First-principles data

Within HSE06@PBE, an ultrathin sheet of Bi$_{2}$Te$_{2}$S (bilayer, 180° twist, Te on top of Te) is found to have a computed minimum direct energy gap of 1.412 eV.

calcite-type AlBO$_{3}$ was studied in HSE06@PBE, where its computed band gap equals 8.0 eV.

Within DFT (PBEsol), hafnium nitride (Hf$_{2}$N) [No. 136] is found to have a formation energy of -1.4 eV atom⁻¹.

Within DFT (r2SCAN), BaCaZrNbO$_{6}$ [No. 8] (m/n superlattice, m = 1, n = 1) is found to have a volume per atom of 14 Å³ per atom.

An ultrathin sheet of InSbSe$_{2}$Te (parallel-stacked bilayer, Te on top of Se) was studied in RPBE+D3 (remark: doubtful), where its ionization potential equals 5.6 eV.

Within DFT (PBE), cubic BaCl2 [Fm-3m] is found to have a formation energy of -2.6 eV atom⁻¹. Measurements on BaCl2 (Pnma) find a formation enthalpy of -858.5 kJ/mol (298 K, experimental value from the JANAF tables).

Within DFT (r2SCAN), In$_{2}$PSb [No. 160] is found to have a formation energy of -0.2 eV atom⁻¹.

An ultrathin sheet of indium gallium sulfide (InGaS$_{2}$) (parallel-stacked bilayer, S on top of In) was studied in PBE+D3(BJ), where its unit-cell parameter a equals 3.727 Å, its average distance from each atom to its closest neighbor equals 2.447 Å, its thickness excluding van der Waals radii equals 12.85 Å and its interlayer separation d (center to center) equals 7.902 Å.

strontium cobalt oxide (SrCoO$_{2}$) [No. 123] was studied in WC, where its magnetization M equals 0.5 Bohr magnetons per atom.

Within PBE+D3(BJ), a sheet of WS2 (two layers, turned 180°, S over W) is found to have a unit-cell parameter a of 3.157 Å, an average distance from each atom to its closest neighbor of 2.409 Å, a thickness excluding van der Waals radii of 9.238 Å and an interlayer separation d (center to center) of 6.086 Å.

An ultrathin sheet of PtSSe (parallel-stacked bilayer, Se on top of S) was studied in r2SCAN+rVV10, where its interlayer binding energy E$_{b}$ of the two sheets equals 0.176 J m⁻².

Within PBE+D3(BJ), an ultrathin sheet of Ce$_{2}$TeI$_{2}$ (parallel-stacked bilayer, I on top of I) is found to have a unit-cell parameter a of 4.343 Å, an average distance from each atom to its closest neighbor of 3.146 Å, a thickness excluding van der Waals radii of 19.41 Å and an interlayer separation d (center to center) of 11.72 Å.